DFT (LDA) predicts that Ti4AgAl3 in I4/mmm, no. 139 has a volume per atom of 15 Å^3/atom.

DFT-PBEsol gives HgGaAlS3Se in P1, no. 1 ((010) plane strained biaxially by -1%) a volume per atom of 23 Å^3/atom.

LAK gives NiAs2 in C2/c, no. 15 a volume per atom of 19 Å^3/atom. When NiAs2 (Pnnm) is measured, the volume is 16.29 Å³/atom (diffraction).

DFT-PBEsol predicts that pyrite-type MgO2 has a volume per atom of 9 Å^3/atom.

DFT-PBEsol predicts that RbScSnBr6 in P312, no. 149 has a volume per atom of 38 Å^3/atom.

DFT-HSE06 predicts that Pb2ZnSeTe2 in I-4m2 has a volume per atom of 38 Å^3/atom.

PET-MAD-S 1.6+D3(BJ) (machine-learned potential) predicts that TiSi4C5 in I-4m2, no. 119 has a volume per atom of 11 Å^3/atom.

BEEF-vdW gives La2Ag3AuSi4 in C222, no. 21 (at a pressure of 4.5 GPa) a volume per atom of 19 Å^3/atom.

SCAN+rVV10 predicts that Sr3AsBi in Pmmn has a volume per atom of 36 Å^3/atom.

MS-PBEl predicts that Hg4S3Se in I4/mmm, no. 139 has a volume per atom of 22 Å^3/atom.

MACE-MPA-0 (machine-learned potential) gives Al5P2As2Sb in R3m, no. 160 (at a pressure of 6 GPa) a volume per atom of 22 Å^3/atom.

DFT-r2SCAN gives CdAs2 in I4122 a volume per atom of 25 Å^3/atom.

DFT-PBEsol predicts that InZrF5 in Imm2, no. 44 has a volume per atom of 21 Å^3/atom.

DFT-r2SCAN predicts that SbInS3 in R3c, no. 161 has a volume per atom of 25 Å^3/atom.

DFT (LDA) gives LaNi2P2 in I4/mmm, no. 139 a volume per atom of 15 Å^3/atom. Measurements on it find a volume of 15.47 Å³/atom (diffraction).

r²SCAN+D3(BJ)-ATM predicts that Zr3O in R-3c, no. 167 has a volume per atom of 18 Å^3/atom. Experiment gives Zr3O (R-3c) a volume of 17.83 Å³/atom (diffraction).

DFT-r2SCAN predicts that Pd7Cd in Fm-3m has a volume per atom of 15 Å^3/atom.

DFT-HSE06 gives NaO2Cl in C2/c, no. 15 a volume per atom of 16 Å^3/atom.

DFT-HSE06 gives SrAlF6 in Fm-3m, no. 225 ((001) plane strained biaxially by +2.4%) a volume per atom of 19 Å^3/atom.

PET-OMat-S (machine-learned potential) predicts that ZrZnSn2 in P4/mmm, no. 123 has a volume per atom of 22 Å^3/atom.

PBEsol+SOC predicts that SrPtP in P63/mmc, no. 194 has a volume per atom of 22 Å^3/atom.

PET-OMAD-S (machine-learned potential) gives B2 PdCu ((111) plane strained biaxially by -0.5%) a volume per atom of 13 Å^3/atom. In the lab, unstrained PdCu (Pm-3m) shows a volume of 13.34 Å³/atom (diffraction).

DFT (LDA) predicts that Au3N in Pm-3m, no. 221 has a volume per atom of 19 Å^3/atom.

SevenNet-0 (machine-learned potential) gives Ag6TeS6 in R-3m, no. 166 a volume per atom of 22 Å^3/atom.

r²SCAN+SOC gives CaIrSn in P4/nmm a volume per atom of 23 Å^3/atom.

DFT-r2SCAN gives YScCSe in P-6m2, no. 187 a volume per atom of 18 Å^3/atom.

DFT-PBEsol gives Be4ZrTi in Immm, no. 71 ((001) plane strained biaxially by +1%) a volume per atom of 12 Å^3/atom.

DFT-PBEsol gives Zr4CN in Cmmm, no. 65 a volume per atom of 16 Å^3/atom.

r²SCAN+rVV10 gives Na2AlGaS4 in I-4, no. 82 a volume per atom of 22 Å^3/atom.

HISS predicts that CrFeCoPb in F-43m (remark: doubtful) has a volume per atom of 18 Å^3/atom.

SOGGA gives Sc2InGa3N6 in Pm, no. 6 a volume per atom of 10 Å^3/atom.

DFT-r2SCAN predicts that Ag2CuAsTe4 in I-4, no. 82 ((110) plane strained biaxially by -1%) has a volume per atom of 29 Å^3/atom.